{"formula": "Si5GeN8", "sg": "Pm", "xc": "HSE06@PBE", "computed bandgap [eV]": 5.4}
{"formula": "ordered W0.5Mo0.5S2", "sg": "P-6m2", "case": "-3% biaxial strain in the (0001) plane", "xc": "optB88-vdW", "computed bandgap [eV]": 0.9, "measured": "unstrained W0.5Mo0.5S2 (alloy, P63/mmc): band gap 1.4 eV (photoluminescence at ambient conditions)"}
{"formula": "Pd2SnGe", "sg": "Pmn21", "case": "-1% uniaxial strain along [100]", "xc": "revPBE", "computed bandgap [eV]": 0.0}
{"formula": "W2TaTi", "sg": "P-3m1", "case": "+2% uniaxial strain along [11-20]", "xc": "LAK", "atomic volume [Å³ per atom]": 17}
{"formula": "Rh3ScC", "sg": "Pm-3m", "xc": "SevenNet-l3i5 (machine-learned potential)", "atomic volume [Å³ per atom]": 14}
{"formula": "NiLiO2", "sg": "P4/mmm", "xc": "GGA-PBEsol", "near-Fermi-level density of states (DOS, window half-width ≈ 0.2 eV) [states/eV per atom]": 0.688, "average electron speed at the Fermi level [10⁵ m/s]": 3.542, "arithmetic mean of the Voigt and Reuss shear moduli [GPa]": 100.2, "isotropic Young's modulus in the Voigt–Reuss–Hill (VRH) scheme [GPa]": 256.2, "elastic tensor component C11 [GPa]": 269.8, "elastic tensor component C12 [GPa]": 161.4}
{"formula": "Li4Ag3NaS4", "sg": "P-43m", "case": "-1% biaxial strain in the (001) plane", "xc": "CHGNet 0.3.0 (machine-learned potential)", "atomic volume [Å³ per atom]": 18}
{"formula": "Zr2S2SeTe", "case": "nanosheet", "xc": "GGA-PBEsol", "remark": "doubtful", "near-Fermi-level density of states (DOS, window half-width ≈ 0.2 eV) [states/eV per atom]": 0.132}
{"formula": "BiNa2SbTe4", "sg": "C2/m", "xc": "RPBE", "computed bandgap [eV]": 0.9}
{"formula": "PbMnSe2", "sg": "I41/amd", "xc": "GGA-PBE", "net spin moment [μ_B/atom]": 0.0}
{"formula": "karrooite (MgTi2O5)", "sg": "Cmcm", "xc": "r2SCAN meta-GGA", "atomic volume [Å³ per atom]": 11, "measured": "volume 11.37 Å³/atom (diffraction)"}
{"formula": "SnGe2N4", "sg": "Imma", "case": "-1% biaxial strain in the (001) plane", "xc": "r2SCAN+rVV10", "electron band mass [m₀]": 0.18}
{"formula": "TiWB3", "sg": "Cmcm", "xc": "GGA-PBEsol", "E_form [eV per atom]": -0.6}
{"formula": "B2 RhMg", "xc": "GGA-PBEsol", "bulk modulus B0 [GPa]": 129}
{"formula": "Sr3Hg", "sg": "Fm-3m", "xc": "PBE+D3", "near-Fermi-level density of states (DOS, window half-width ≈ 0.2 eV) [states/eV per atom]": 0.856, "average electron speed at the Fermi level [10⁵ m/s]": 3.141}
{"formula": "hexagonal Gd2O3", "sg": "P-3m1", "case": "-4.5% uniaxial strain along [1-100], other dimensions held", "xc": "SevenNet-0 (machine-learned potential)", "remark": "without LO-TO splitting", "highest Γ-point phonon frequency [cm^-1]": 483, "measured": "unstrained Gd2O3 (Ia-3): highest zone-centre phonon 569 cm⁻¹ (powder, Raman)"}